Computed values

Task: estimate the DFT (r2SCAN) result for a (11-20)-oriented surface of alpha-Zr (t_film = 6.4 Å) (remark: doubtful: the cell's symmetry or starting geometry may have kept it from a lower structure).
Answer: E_vac − EF 3.21 eV
In the lab, Zr (P63/mmc) shows a work function of 4.05 eV (photoelectric measurement).

Q: What does DFT (PBEsol) give for a sheet of Ta3WS8?
A: The E_vac − EF is 6.05 eV.

Task: estimate the WC result for a (110)-oriented surface of CuSn4 intermetallic (Ccce, #68) (t_film = 11.1 Å).
Answer: E_vac − EF 4.07 eV

Q: What does DFT-LDA give for a sheet of MoTe2?
A: The E_vac − EF is 4.67 eV.

Q: What does DFT (PBE) give for a (0001)-oriented surface of Nb2WMo2 intermetallic (R-3m, #166) (t_film = 9.2 Å)?
A: The E_vac − EF is 4.00 eV.

Q: What does DFT (r2SCAN) give for a (10-10)-oriented surface of strontium copper arsenide SrCu4As2 (R-3m, #166) (t_film = 4.9 Å)?
A: The E_vac − EF is 4.02 eV.

Q: What does DFT-LDA give for an isolated sheet of W4Te5Se3 (remark: doubtful)?
A: The E_vac − EF is 4.72 eV.

Task: estimate the DFT (PBEsol) result for the (11-20) surface of PbSi3C4 (P3m1) (4.8 Å film).
Answer: E_vac − EF 4.70 eV

Task: estimate the DFT (PBE) result for a (11-20)-oriented surface of Ti2CN (R-3m, #166) (t_film = 9.1 Å).
Answer: E_vac − EF 3.63 eV

Task: estimate the DFT-LDA result for a (110)-oriented surface of TiCo2Al intermetallic (P4/mmm, #123) (t_film = 6.2 Å).
Answer: E_vac − EF 4.84 eV

Task: estimate the DFT (PBE) result for a thin film exposing the (10-10) face of SnCu intermetallic (around 11 Å in thickness).
Answer: E_vac − EF 4.31 eV

Q: What does DFT (PBE) give for the (001) surface of Pd2Ni3 (Immm) (13.5 Å film)?
A: The E_vac − EF is 4.64 eV.

Q: What does DFT (PBE) give for the (110) surface of SrAg2 (Imma) (8.2 Å film)?
A: The E_vac − EF is 3.24 eV.

Task: estimate the DFT (PBEsol) result for a (110)-oriented surface of fluorite-type LaH2 (Fm-3m, #225) (t_film = 9.9 Å).
Answer: E_vac − EF 1.87 eV

Task: estimate the optB88-vdW result for the (110) surface of TaNbC2 (P4/mmm) (6.7 Å film).
Answer: E_vac − EF 3.82 eV

Q: What does RPBE give for a (0001)-oriented surface of Fe2Mn intermetallic (P-3m1, #164) (t_film = 6.0 Å) (remark: not the ground state; doubtful)?
A: The E_vac − EF is 4.53 eV.

Q: What does DFT (PBE) give for the (311) surface of W (Im-3m) (4.8 Å film)?
A: The E_vac − EF is 4.29 eV.
As measured, it has a work function of 4.5 eV (bcc, single crystal, (311) face, probe-hole field emission microscopy).

Task: estimate the DFT (PBE) result for a (010)-oriented surface of Ba2Sn intermetallic (Pnma, #62) (t_film = 8.5 Å).
Answer: E_vac − EF 2.63 eV

Q: What does DFT (PBE) give for a (001)-oriented surface of hafnium palladium silicide HfPdSi (Pnma, #62) (t_film = 15.2 Å)?
A: The E_vac − EF is 3.82 eV.

Task: estimate the DFT (PBE) result for a (001)-oriented surface of cobalt nickel silicide Co3NiSi4 (P21, #4) (t_film = 8.9 Å).
Answer: E_vac − EF 4.66 eV

Q: What does DFT (r2SCAN) give for a (110) film of LaSe (about 8 Å thick)?
A: The E_vac − EF is 2.32 eV.

Task: estimate the DFT (PBE) result for a (100)-oriented surface of potassium manganese phosphide KMnP (P4/nmm, #129) (t_film = 9.5 Å) (remark: not the ground state).
Answer: E_vac − EF 2.86 eV

Task: estimate the PBE+D3(BJ) result for an isolated sheet of chromium cobalt oxide CrCo3O8 (R-3m, #166) (layer number N = 1).
Answer: E_vac − EF 7.53 eV

Task: estimate the DFT-LDA result for a (010)-oriented surface of Ta2AsP (Imm2, #44) (t_film = 8.4 Å).
Answer: E_vac − EF 4.94 eV